Computed values

## LaScAg2Cd2P4 (P3m1, #156), 1/1 superlattice
r2SCAN results
mh* (harmonic average over directions): 0.222 m_e

## SrAgBiSe3 (P21/m, #11)
LDA results
remark: doubtful: it includes the strain energy of another functional's geometry
E_f: -0.91 eV/atom

## ZrNbMo2Ge2 (Pmn21)
r2SCAN+D3(BJ)-ATM results
average DOS within approximately ±0.4 eV of the Fermi level: 0.576 states/eV per atom

## TiAlRu (Pmma, #51), 2/2 superlattice
r2SCAN results
V/N: 15.0 Å³ per atom

## TaNbCr3Co (P2/c, #13), 2/2 superlattice
PBEsol results
E_f: -0.09 eV/atom

## CuScS2 (I-42d, #122)
r2SCAN results
median optical transition energy E_med: 4.025 eV

## AgGaSeS (P-4m2, #115), 2/2 superlattice
SevenNet-0+D3(BJ) (machine-learned potential) results
E_f: -0.48 eV/atom

## Sr2FeCuO4 (C2/m, #12), 2/2 superlattice
PBEsol+SOC results
remark: not the ground state
largest single-site spin moment (m_max): 2.589 Bohr magnetons
maximum magnitude of the site-projected orbital moment: 0.008 Bohr magnetons

## VNi3 (Pmmn, #59)
PBEsol results
E_f: -0.27 eV/atom

## NbMoS4 (R3m, #160), 2/2 superlattice
HSE06+D3(BJ) results
E_f: -1.15 eV/atom

## YbNi2As2 (I4/mmm, #139)
PET-OMat-S (machine-learned potential) results
elastic stiffness coefficient c44: 39.36 GPa
Voigt-Reuss-Hill Poisson ratio ν_VRH: 0.357
isotropic aggregate VP: 4.248 km/s
transverse acoustic velocity vT in polycrystalline form: 2.004 km/s
Debye temperature ΘD from the average sound velocity: 267.5 K

## FeCoNi2 (P4/mmm)
LDA results
magnetic moment per atom: 1.36 μ_B/atom

## NiPtO4 (P-3m1, #164), 1/1 superlattice
LDA+U results
remark: doubtful: the gap is so narrow that the bands may be inverted
mh* (harmonic average over directions): 2.374 m_e

## monoclinic BaBiO3 (C2/m, #12)
PBEsol results
V/N: 16.4 Å³ per atom
experimental value: volume 16.51 Å³/atom (diffraction)

## Ir2SnPb (P-6m2)
PBEsol results
average DOS within approximately ±0.4 eV of the Fermi level: 0.501 states/eV per atom

## SrPd2Ga (Pmmn, #59)
r2SCAN results
lattice constant a: 4.318 Å
unit-cell parameter b: 6.925 Å
unit-cell edge length c: 5.869 Å
ρ_calc: 7.006 g/cm^3
average nearest-neighbor distance: 2.715 Å
avg. distance from Pd to its 6 NNs: 2.664 Å

## MoWBC2 (Imm2), 1 + 1 superlattice
r2SCAN+rVV10 results
average DOS within approximately ±0.4 eV of the Fermi level: 0.430 states/eV per atom

## YGe2 (C2/m, #12)
vdW-DF-C09 results
calculated Eg: 0.00 eV
experimental value: YGe2 (phase not stated): band gap 0 eV (a metal, no gap)

## Fe2Co2PtNi (P6mm, #183), 1/1 superlattice
r2SCAN-L results
average DOS within approximately ±0.4 eV of the Fermi level: 0.828 states/eV per atom
spin polarization P close to the Fermi level: -36.86 %
largest single-site spin moment (m_max): 2.516 Bohr magnetons

## HfTiBr3Cl3 (P31m, #157), 3/3 superlattice
r2SCAN+D3(BJ) results
V/N: 27.5 Å³ per atom

## ZrNbVMn (Pmma, #51), 2/2 superlattice
PBEsol results
V/N: 15.6 Å³ per atom

## MgSiAsP (I212121, #24), 1/1 superlattice
PBEsol results
E_f: -0.35 eV/atom

## BaAu2Al2 (P4/nmm, #129)
WC results
average DOS within approximately ±0.4 eV of the Fermi level: 0.570 states/eV per atom

## HfSnS4 (C2/m, #12)
rev-vdW-DF2 results
E_f: -1.06 eV/atom